First-principles data

hybrid DFT (HSE06) predicts that ZB gallium arsenide (+1.2% uniaxial strain along [111]) has a theoretical band gap of 1.28 eV. In the lab, unstrained GaAs (zincblende, F-43m) shows a band gap of 1.42 eV (297 K, earlier measurement quoted from literature).
OFR2 predicts that tetragonal AgGa2Ge (P4/mmm) (remark: doubtful: it relaxed to a cell whose proportions differ from the given one's by over 8%) has a density of states within about 0.2 eV of the Fermi level of 0.341 states/eV per atom and a mean Fermi velocity of 11.57 10⁵ m/s.